Compound; Symmetry; Case; Functional; Remark; Calculated bandgap [eV]; measured
MgZnO2; No. 129; pressurized to 2 GPa; r2SCAN0; -; 5.1; MgZnO2 (alloy, P63mc): band gap 4.5 eV (film)
VMo2S5Se; No. 156; -; r2SCAN+D3(BJ); -; 0.0; -
ilmenite-type MgSnO3; R-3; -; B1WC; -; 4.2; MgSnO3 (phase not stated): optical gap 3.38 eV (film, direct allowed, spray-deposited from 1:1 Mg:Sn solution, annealed at 500 C, Tauc plot)
Ti2TaIr; No. 131; -; vdW-DF-cx; -; 0.0; -
CuScCl4; No. 82; -; DSH; -; 6.6; -
Mg3Au2Ag3; No. 189; -; LDA (VWN); -; 0.0; -
BaHfBi2; No. 166; biaxial ε_∥ = +2%, (0001) plane; r2SCAN; -; 0.0; -
TaAg2Ga3; No. 99; using the TaAg2Al3 cell parameters; WC; -; 0.0; -
Y4CuZn2Al; No. 166; -; HSE06; -; 0.0; -
La2GaSbTe6; No. 8; using the La2InSbTe6 cell parameters; LDA; doubtful: this method may have relaxed the cell to another structure than the given one; 0.3; -
Cs2HfBr2I4; C2/m; -; HSE06; -; 3.2; -
MgGa3; No. 221; -; SCAN; -; 0.0; -
NaPbH; No. 11; -; HSE06; -; 0.0; -
Sr2GaNbO6; No. 87; -; r2SCAN; -; 3.9; band gap 3.8 eV (powder, diffuse reflectance)
Be2Cd3STe4; No. 160; -; rMS-RPBEl; -; 0.9; -
FeSi-type ruthenium monosilicide; -; uniaxial [110] strain of -1%; TPSSh; -; 0.6; unstrained RuSi (P213): band gap 0.31 eV (activated resistivity)